## monoclinic tungsten(IV) oxide
LDA results
formation energy: -2.31 eV per atom
lab value: formation enthalpy = -589.5 kJ/mol, or -2.037 eV/atom (298.15 K)

## Ba2YCu4O8 in Cmmm
r2SCAN results
cohesive energy: 4.98 eV per atom

## Eu9MgB20O41S2 in P6_3/m
r2SCANh results
net magnetic moment: 0.78 μB per atom

## NaCl-type lithium hydride
B3LYP results
TO phonon at Γ: 538 cm⁻¹
lab value: zone-centre TO phonon = 588 cm⁻¹ (natural Li, infrared transmission)

## cubic Laves phase LaPt2
vdW-DF3-opt2 results
lattice constant a: 7.802 Å
lab value: a = 7.776 Å (C15)

## alpha-zirconium monosilicide in Pnma
PET-OMat (a learned potential that was trained on PBE), at its own relaxed structure and not DFT's results
formation energy: -0.94 eV per atom
lab value: formation enthalpy = -37 kcal/mol (FeB type, 298 K)

## rock-salt BaO in Fm-3m
LDA results
static dielectric constant: 95.0
lab value: static permittivity = 34 (298 K)

## orthorhombic indium orthovanadate
PBEsol results
lattice constant a: 5.735 Å
lattice constant b: 8.549 Å
lattice constant c: 6.641 Å
lab value: a = 5.758, b = 8.53, c = 6.587 Å (powder X-ray diffraction, on the paper's own axes)

## ZrIrSn in P-62c
r2SCAN results
formation energy: -0.83 eV per atom

## cubic strontium titanium oxide
optB86b-vdW results
volume: 12.0 Å³ per atom
lab value: volume = 11.91 Å³/atom (diffraction)

## fluorite-type lanthanum dihydride in Fm-3m
r2SCAN results
cohesive energy: 3.60 eV per atom

## GaP (gallium(III) phosphide)
rev-vdW-DF2 results
volume: 20.6 Å³ per atom
lab value: volume = 20.24 Å³/atom (diffraction)